## GaAl3As4 in R3m
LDA results
electron effective mass m*: 0.09 m_e

## K6SbBi in P-6m2, no. 187
PBE results
mean atomic volume: 45.4 Å³ per atom

## cubic ZrN
AM05 results
mean atomic volume: 11.9 Å³ per atom
experiment: volume 11.99 Å³/atom (diffraction)

## Fe4Co5Pt in Cmmm, no. 65, +0.5% uniaxial strain along [001]
PBEsol results
distance from Fe to its farthest first-shell neighbor: 2.845 Å
strain averaged over the two transverse directions: -0.161 %

## α-cristobalite-like CO2 in P41212, no. 92, -1.2% biaxial strain in the (001) plane
LDA results
hole effective mass m_h* harmonically averaged over directions: 1.396 m_e

## RuCo3Si4 in R3, no. 146, +2% biaxial strain in the (0001) plane, other dimensions held
MACE-MPA-0 (machine-learned potential) results
strain energy: 13.59 meV per atom
average in-plane stress (tensile positive): 8.917 GPa

## SiGe2N4 in P21/m, no. 11, +0.5% biaxial strain in the (001) plane
PET-OMAD-S (machine-learned potential) results
mean atomic volume: 11.8 Å³ per atom

## Ga2Al3P3As2 in R3m, no. 160, +0.75% biaxial strain in the (0001) plane
PBEsol+D3 results
electron effective mass m*: 0.12 m_e

## AgTlTe2 in I-4m2, no. 119
r2SCAN+rVV10 results
remark: doubtful
average DOS within approximately ±0.2 eV of the Fermi level: 0.343 states/eV per atom

## ordered Al0.5In0.5As in P4/mmm, no. 123
SevenNet-l3i5 (machine-learned potential) results
mean atomic volume: 21.9 Å³ per atom

## WO3 in P4/nmm, -1.5% biaxial strain in the (110) plane
PBEsol results
remark: without LO-TO splitting
maximum zone-center phonon frequency (no LO-TO splitting): 1088 cm⁻¹

## WSnS3Se in P3m1, no. 156
r2SCAN+D3(BJ)-ATM results
mean atomic volume: 21.0 Å³ per atom

## Cs2Te3 in Cmc21, no. 36
PBE+D3(BJ) results
hole effective mass m_h* harmonically averaged over directions: 1.042 m_e

## RbAgIn2Br8 in P-1, no. 2, at 2 GPa
r2SCAN results
lattice parameter a: 6.800 Å
lattice constant b: 7.247 Å
length of lattice vector c: 7.260 Å
density: 5.028 g/cc
mean NN distance: 2.689 Å
minimum first-shell distance around In: 2.553 Å

## wurtzite CuI in P63mc
r2SCAN results
remark: without LO-TO splitting
maximum zone-center phonon frequency (no LO-TO splitting): 145 cm⁻¹
experiment: CuI (F-43m): highest zone-centre phonon 133 cm⁻¹ (single crystal, 80 K, Raman)

## Pd3P2S8 in P-3m1, -0.5% biaxial strain in the (0001) plane
PBE0@PBE results
calculated minimum direct band gap: 3.452 eV

## MgCdSnGeO6 in R3, no. 146, -1.5% biaxial strain in the (0001) plane
r2SCAN results
calculated bandgap: 2.40 eV

## HfTiGe2Si2 in C2, no. 5, +1.6% uniaxial strain along [001]
PBE results
calculated bandgap: 0.00 eV

## TiGeSiN4 in Cm, no. 8
optB88-vdW results
formation energy from the elements: -0.84 eV/atom

## LiMg2Ga in Fm-3m, no. 225
vdW-DF-C09 results
formation energy from the elements: -0.19 eV/atom

## NiTi2 in Fm-3m, no. 225
r2SCAN results
average DOS within approximately ±0.2 eV of the Fermi level: 1.550 states/eV per atom

## fergusonite YNbO4 in C2/c, at 5 GPa
HSE06@PBE results
calculated minimum direct band gap: 5.814 eV
experiment: YNbO4 (C2/c) at ambient pressure: band gap 4.1 eV

## GaB3N2As2 in Pmm2, no. 25, at 4 GPa
GLLB-SC results
electron effective mass m*: 0.43 m_e

## Al2PBr in R-3m, at 1.5 GPa
PET-OMat-S (machine-learned potential) results
mean atomic volume: 20.3 Å³ per atom